| Formula | Symmetry | Case | Functional | Remark | Result | observed |
|---|---|---|---|---|---|---|
| Mg2PdZn | P4/mmm, #123 | - | DFT-PBEsol | - | electronic DOS in a window of about ±0.2 eV centered on the Fermi energy 0.299 states/eV per atom; G_Hill 35.42 GPa; aggregate Young's modulus Y (VRH) 92.06 GPa; C11 98.43 GPa; C12 66.91 GPa; C13 67.07 GPa | - |
| ordered GaSe0.5S0.5 | - | sheet | DFT-PBEsol | - | calculated Eg 1.86 eV | - |
| α-quartz GeO2 | - | - | DFT-PBE | - | calculated Eg 3.46 eV | band gap 6.6 eV (hexagonal, quartz type) |
| Li16Nb2N8O | R-3, #148 | - | DFT-PBE | - | a 5.974 angstrom; cell length c 25.44 angstrom; density ρ 2.692 g/cm^3; nearest-neighbor distance averaged over all atoms 2.011 angstrom | a = 5.984 Å (single crystal, single-crystal diffraction) |
| YGe2SbTe5 | P3m1, #156 | - | DFT (LDA) | - | calculated Eg 0.51 eV | - |
| SrAg4AsBi | R3m | - | SCAN | doubtful: it includes the strain energy of another functional's geometry | heat of formation -0.29 eV per atom | - |
| ordered Ga0.6Al0.4P | R3m, #160 | - | GFN1-xTB (tight binding) | - | mean atomic volume 22.0 Å³/atom | - |
| Ge4Si5C5 | Cm, #8 | - | DFT-PBE | - | electronic DOS in a window of about ±0.4 eV centered on the Fermi energy 0.164 states/eV per atom | - |